Computed values

* Sr3CdPtO6 in R-3c: r²SCAN volume per atom 14.2 Å3/atom [observed: volume = 14.14 Å³/atom (293 K, diffraction)]
* BAsO3 in P2_1/c: r²SCAN+rVV10 volume per atom 12.5 Å3/atom
* BaZn3ScGaO7 in P63mc: r²SCAN volume per atom 12.9 Å3/atom
* Dy2Cu(SO4)2(TeO3)2 in P-1: r²SCAN volume per atom 13.3 Å3/atom [observed: volume = 13.32 Å³/atom (100 K, diffraction)]